Calculated properties

At the GGA-PBEsol level, LaScAl2N4 (R-3m) shows a density of 5.475 g/cm³, a mean distance to the nearest neighbour of 2.182 Å, a lattice constant a of 3.153 Å, a lattice constant c of 31.05 Å and a mean distance from the La site to its 6 nearest neighbours of 2.477 Å.
Experimentally, AlNi (Pm-3m) has a band gap of 0 eV (CsCl structure, metallic, no gap). At the TPSS level, B2 AlNi shows a theoretical band gap of 0.0 eV.
According to GGA-PBEsol, RuTiTe (F-43m) (under biaxial strain of +3% in the (111) plane) has a hole mass (harmonic mean over directions) of 0.577 m_e, an energy relative to the unstrained cell of 22.87 meV/atom and a mean in-plane stress, positive in tension of 6.312 GPa.
According to GGA-PBE, ordered Si0.5Sn0.5 (P3m1) (under biaxial strain of -1% in the (0001) plane) (remark: doubtful: the gap is so narrow that the bands may be inverted) has a hole mass (harmonic mean over directions) of 0.081 m_e.
At the GGA-PBEsol level, ZnMn2S3 (Immm) ([001] axis strained uniaxially by +4.5%) (remark: not the ground state) shows a volume of 16 Å³ per atom.
According to DFT-LDA, CoCdO2 (P-4m2) (remark: not the ground state) has a density of states within about 0.2 eV of the Fermi level of 0.641 states/eV per atom, a mean Fermi velocity of 1.571 10⁵ m/s, a spin polarisation near the Fermi level of -81.39 %, a shear modulus (Hill average) of 11.74 GPa, a Young's modulus (Hill average) of 34.20 GPa and an elastic constant C11 of 196.8 GPa.
At the LDA+U level, Cr4CaCoO8 (F-43m) (remark: not the ground state) shows a net magnetic moment of 1.1 μB per atom.
At the GGA-PBEsol level, Au2CoIn (P3m1) shows a formation energy of 0.2 eV per atom.
At the DFT-LDA level, ordered Cd0.5Zn0.5Se (P3m1) shows a lowest optical phonon at the zone centre (negative if imaginary) of 41.38 cm⁻¹.
According to GGA-PBEsol, SnC (P6_3mc) (under biaxial strain of +2% in the (0001) plane) has a mean electron effective mass of 0.07 electron masses.
As measured, MgO (rocksalt, Fm-3m) has a highest zone-centre phonon of 396 cm⁻¹ (single crystal, 300 K, infrared spectroscopic ellipsometry). According to GGA-PBEsol, zinc-blende MgO (remark: without LO-TO splitting) has a highest zone-center phonon frequency of 500 cm⁻¹.
According to GGA-PBEsol, BiCe2O2 (I4/mmm) (under biaxial strain of +1.5% in the (100) plane) (remark: doubtful) has a density of states within about 0.2 eV of the Fermi level of 2.093 states/eV per atom.
At the PBE+D3(BJ) level, AlB3Sb2P2 (Pmm2) shows a density of 3.917 g/cm³, a mean distance to the nearest neighbour of 1.999 Å, a lattice constant a of 3.481 Å, a lattice constant b of 6.787 Å, a lattice constant c of 6.547 Å and a mean distance from the Sb site to its first shell of neighbours of 2.196 Å.
At the GGA-PBEsol level, an ultrathin sheet of W2NbS3Se3 shows a formation energy of -0.8 eV per atom.
At the PET-MAD-S 1.6 (machine-learned potential) level, Hg2AsI (R3m) (remark: without LO-TO splitting) shows a highest zone-center phonon frequency of 198 cm⁻¹.
According to GGA-PBEsol, ZnCoO2 (P3m1) (spins antiparallel between neighbouring (0001) planes) has a volume of 12 Å³ per atom.
According to GGA-PBE, PtPdSi2 (P2_1/m) (remark: doubtful: the k-mesh, or the interpolation on it, may be too coarse) has a density of states within about 0.2 eV of the Fermi level of 0.235 states/eV per atom.
According to GGA-PBEsol, B4 ZnO ([11-20] axis strained uniaxially by +1.5%) has a mean transverse strain of -0.563 %.
According to PBE+D3(BJ), SnTiS3Se (P3m1) has a formation energy of -0.9 eV per atom.
According to GGA-PBE, CoTi5Sb2 (I4/mcm) has a net magnetic moment of 0.0 μB per atom.
According to r²SCAN, ordered In0.75Ga0.25P0.25Sb0.75 (Amm2) has a volume of 31 Å³ per atom.
At the PBE+D2 level, MnCoOS (Cm) (-2% uniaxial strain along [010]) shows a largest spin moment on one atom of 3.589 μB.
According to DFT-LDA, ZnCuO2 (P-4m2) (under biaxial strain of +2% in the (001) plane) has a volume of 11 Å³ per atom.
According to r²SCAN, monoclinic CaC2-II has a lowest optical phonon at the zone centre (negative if imaginary) of 92.44 cm⁻¹.
According to PET-MAD-S 1.6 (machine-learned potential), ordered Mg0.5Cd0.5Te (P3m1) (remark: without LO-TO splitting) has a highest zone-center phonon frequency of 255 cm⁻¹.
Experimentally, unstrained ReSSe (alloy, P-1) has an optical gap of 1.39 eV (exciton peak in optical absorption). According to PBE+D3(BJ), ReSSe (P-3m1) (+3% biaxial (0001) strain at constant perpendicular cell length) has a theoretical band gap of 0.0 eV.
At the GGA-PBEsol level, Pt2ThSi2 (I4/mmm) shows a formation energy of -1.1 eV per atom.
According to RPBE, ordered AgTa0.5Nb0.5O3 (P4/mmm) (remark: doubtful: it includes the strain energy of another functional's geometry) has a formation energy of -1.8 eV per atom.
Experiment gives WSe2 (P63/mmc) a smallest direct gap of 1.69 eV (as the energy of the A exciton, extrapolated to 0 K, by reflectance contrast spectroscopy, on a flake 20 nm thick). According to r²SCAN, 2H-WSe2 (+3% biaxial (0001) strain at constant perpendicular cell length) has a theoretical smallest direct gap of 1.349 eV.
At the GFN1-xTB (tight binding) level, ordered Ga0.75Al0.25N (Cm) (under biaxial strain of +2% in the (100) plane) shows an energy relative to the unstrained cell of 6.544 meV/atom and a mean in-plane stress, positive in tension of 3.945 GPa.
According to GGA-PBEsol, BaSrTi2Se6 (P4/mmm) has a theoretical band gap of 0.0 eV.
In the lab, CdS (F-43m) shows a volume of 24.81 Å³/atom (diffraction). At the r²SCAN level, rock-salt CdS (Fm-3m) shows a volume of 20 Å³ per atom.